Calculated properties

compound, space group, system, expt., theory, remark, result
TiSi4C5, R3m, -, -, GFN1-xTB (tight binding), -, volume 11.3 Å³/atom
GaB7N4P4, Pmm2, -, -, GFN1-xTB (tight binding), -, volume 12.8 Å³/atom
ordered Hf0.5Zr0.5Se2, -, 2D sheet, -, LDA, -, electron affinity 5.38 eV
Pt3V, Pm-3m, -, -, GGA-PBEsol, -, elastic Debye temperature 357.5 K
ScInSi2O7, C2, at 3 GPa, -, GGA-PBEsol, -, longest distance from Sc to its first shell of neighbours 2.146 Å; change in volume -1.790 %
Al8Cu3Co3Rh2, Pmm2, under +2.25% shear between [100] and [010], -, GGA-PBEsol, -, density of states within about 0.4 eV of the Fermi level 0.351 states/eV per atom; spin polarisation near the Fermi level 3.56 %; largest spin moment on one atom 0.384 μB; energy relative to the unstrained cell 2.333 meV/atom; shear stress 2.705 GPa
CsCl-type CoSi, Pm-3m, -, "CoSi (P213): highest zone-centre phonon = 420 cm⁻¹ (single crystal, infrared reflectivity)", r²SCAN, without LO-TO splitting, top optical phonon 294 cm-1
Cr3LiRb2F12, R-3m, -, -, PBE+U, -, largest spin moment on one atom 2.900 μB
ordered Hf0.25Zr0.75O2, P-4m2, "biaxial ε∥ = +3%, (001) plane", -, GGA-PBEsol, -, lattice constant a 3.685 Å; lattice constant c 10.22 Å; density 6.940 g/cm³; mean distance to the nearest neighbour 2.099 Å; shortest distance from O to its first shell of neighbours 2.092 Å; longest distance from O to its first shell of neighbours 2.102 Å
As2Sb2S3Te3, -, sheet, -, SCAN, -, ionization energy 4.93 eV
ordered SnSe0.25Te0.75, C2/m, -, -, PET-OMAD-S (machine-learned potential), -, energy of formation -0.33 eV/atom
PtTiSi2, Pmmm, -3.6% [010] uniaxial strain, -, GGA-PBEsol, -, volume 14.0 Å³/atom
ScInY2O6, R3, -, -, GGA-PBEsol, doubtful, hole mass (harmonic mean over directions) 2.474 m_e
beta-Ag2Te, P21/c, "biaxial ε∥ = +4.5%, (001) plane", unstrained Ag2Te (P21/c): band gap = 0.05 eV, GGA-PBE, doubtful: the gap is so narrow that the bands may be crossed or inverted, theoretical band gap 0.12 eV
trigonal Y2O2S, -, -, -, SevenNet-0 (machine-learned potential), -, volume 16.8 Å³/atom
AgLiTe, P4/nmm, -, -, LDA+SOC, -, density of states within about 0.4 eV of the Fermi level 0.185 states/eV per atom